[HLE17] AgSrBaAs [F-43m, #216] (remark: doubtful): calculated lowest direct bandgap = 0.891 eV
[TASK] stannite-type ZnCu2SiTe4, ε = +3% along [110], all other strain components zero: calculated lowest direct bandgap = 0.869 eV; vs observed: unstrained ZnCu2SiTe4 (tetragonal, I-42m): band gap 1.47 eV
[HSE12s] C2H12Ga2N2 [P2_1/c, #14], under 1 GPa: calculated lowest direct bandgap = 6.060 eV
[r2SCAN] Rb2PdH6 [Fm-3m]: Hill shear modulus = 7.49 GPa, Hill Young's modulus E_H = 19.30 GPa, C11 = 24.86 GPa, C12 = 10.48 GPa, C44 = 7.69 GPa
[rVV10] C6H2Cl2O4 [P2_1/c, #14], +2% (001) biaxial strain, out-of-plane dimension fixed: reciprocal of the direction-averaged inverse hole effective mass = 3.084 m_e, energy relative to the unstrained structure = 1.488 meV/atom, mean biaxial stress (tension positive) = 0.870 GPa
[PBEsol] Mo5S6 [P-31c]: electronic density of states near the Fermi level (within about 0.4 eV) = 0.642 states/eV per atom
[rVV10] TaMnSe3 [P2_1/m, #11], under 1 GPa: average volume per atom = 20.8 Å3/atom
[HSE06+D3] SnAl2I6 [R3, #146]: average volume per atom = 43.3 Å3/atom
[rVV10] Pt5Co4 [I4/mmm, #139] (remark: doubtful: it includes the strain energy of another functional's geometry): formation enthalpy = 0.01 eV atom⁻¹
[PBEsol] ordered Mg0.75Zn0.25S0.25Te0.25Se0.5 [Amm2, #38], cell parameters taken from Cd3ZnSTeSe2: CBM effective mass = 0.16 m_e
[rVV10] 1T-PdSe2 [P-3m1], started as octahedral (1T): calculated energy band gap = 0.00 eV; vs observed: PdSe2 (layered pentagonal, Pbca): band gap 0.5 eV (optical transmission and reflection)
[PBEsol] Rh3MoTi4 [P4/mmm, #123]: electronic density of states near the Fermi level (within about 0.2 eV) = 0.856 states/eV per atom
[PET-OMat-S (machine-learned potential)] AlRe2V3 [P4/mmm, #123]: average volume per atom = 14.1 Å3/atom
[PBEsol] GaCoRuNb [F-43m, #216], cell parameters taken from NbRuCoAl: θ_D from the mean sound velocity = 360.3 K
[SevenNet-0+D3(BJ) (machine-learned potential)] C4H11NO2Se [Pmn2_1, #31]: formation enthalpy = -0.30 eV atom⁻¹
[r2SCAN] HfAgScSe4 [Imma, #74]: average volume per atom = 25.0 Å3/atom